DFT results

Compound	Space group	System	Theory	Remark	Result	experimental value
Ag4Zn7Al4GeTe16	P-4	-	DFT-HSE06	-	calculated band gap 0.97 eV	-
Cs3VMo2(SO4)6	P-1	-	r²SCAN+U	-	density 3.61 g/cm³; energy above competing phases 0 meV/atom	-
Cs6Ta5NbBrF35	P1	-	r²SCAN+rVV10	-	energy above competing phases 12 meV/atom	-
Ca2PbZrO6	P21/c	neutral O-site vacancy, in the oxygen-rich limit	DFT-r2SCAN	-	defect formation energy 2.64 eV	-
Sc2Zr5N8	R-3m	-	DFT-r2SCAN	-	density 5.99 g/cm³; energy above competing phases 107 meV/atom; cohesive energy 6.84 eV/atom; states at Fermi level 0.12 per eV per atom	-
orthorhombic Cu2GeSe3	Imm2	-	DFT-HSE06	-	calculated band gap 0.09 eV	band gap 0.78 eV
Th3P4-type Th3As4	-	-	r²SCAN+rVV10	-	density 9.47 g/cm³; cohesive energy 6.04 eV/atom	-
Ta7Se2S	P4/nmm	-	r²SCAN+rVV10	-	energy of formation -0.53 eV per atom	-
Zn8Ge6IrNbO24	P-1	-	r²SCANh	-	calculated band gap 1.84 eV	-
LiAgCuMg4In2AlS10	P1	-	DFT-r2SCAN	-	calculated band gap 1.79 eV	-
BaCu2TiS4	Pbcm	-	r²SCAN+rVV10	-	energy of formation -1.37 eV per atom	-
Ti8Ir4PtAu3Zn2	Amm2	-	DFT-r2SCAN	-	volume 15.6 Å³ per atom	-
Ac4Be3O9	Aem2	-	DFT-r2SCAN	-	energy of formation -3.34 eV per atom	-
Mg2CoN2	Cmme	-	r²SCAN+rVV10	-	energy of formation -0.63 eV per atom	-
LaNb8O14	Pbam	-	DFT-r2SCAN	-	shear modulus 106 GPa; Young's modulus 271 GPa	-
zirconium(III) bromide	P63/mcm	-	r²SCAN+rVV10	-	binding energy of chains 130 meV/Å; binding energy of chains without the dispersion term 28 meV/Å	-
Sm3Sc(HO2)(SeO4)4(OH)3·4H2O	P1	-	DFT-HSE06	4f levels left out	calculated band gap 4.57 eV	-
Li4Sc3Zr7Ir8Cu3Sn6Sb4	P2	-	DFT-r2SCAN	-	bulk modulus 136 GPa	-
Cu15O14(O2)	P-1	-	r²SCAN+U+rVV10	-	energy of formation -0.75 eV per atom	-
Rb4PbO4	P-1	-	DFT-r2SCAN	-	net moment 0.00 μB per atom	-
BaH2S4	P21	-	rev-vdW-DF2	-	volume 20.3 Å³ per atom	-
Ho6Ni13Ga3	Cmcm	-	DFT-r2SCAN	-	bulk modulus 117 GPa	-
Hf5Zr15O37S	P1	-	r²SCANh	-	calculated band gap 1.75 eV	-
Zr3WRe5	Cmcm	-	DFT-r2SCAN	-	energy of formation -0.37 eV per atom	-